DFT results

Formula, Symmetry, Case, Theory, Remark, Result, observed
tetragonal KNaTa2S6, #123, -, GGA-PBE, doubtful, density of electronic states g(E) within roughly 0.2 eV on either side of the Fermi level 0.294 states/eV per atom, -
TaCrN2, P4/mmm, -, r²SCAN, -, total magnetic moment per atom 0.74 Bohr magnetons per atom, -
NiNb2S5, Cmcm, "-2.25% biaxial strain in the (010) plane, other dimensions held", PBE+D3(BJ), -, mean nearest-neighbour distance 2.322 angstrom; shortest Nb–X distance (X in the first shell) 2.432 angstrom; longest Nb–neighbour distance in the first coordination sphere 2.713 angstrom, -
Mg3ZnO4, C2/m, -, GGA-PBE, -, hole eff. mass (directional harmonic avg.) 1.204 m0, -
M'-YTaO4, P2/c, +0.8% biaxial strain in the (001) plane, MACE-MPA-0 (machine-learned potential), -, volume per atom 12.9 A^3/atom, unstrained YTaO4 (P2/c): volume 12.22 Å³/atom (diffraction)
GeBrI, -, "sheet, +0.5% biaxial strain in its plane", r²SCAN, -, calculated band gap 2.59 eV, -
orthorhombic GeSiC, #44, -, GGA-PBEsol, -, volume per atom 14.1 A^3/atom, -
AlVO4, I-4m2, -, PBE0, -, calculated band gap 2.35 eV, -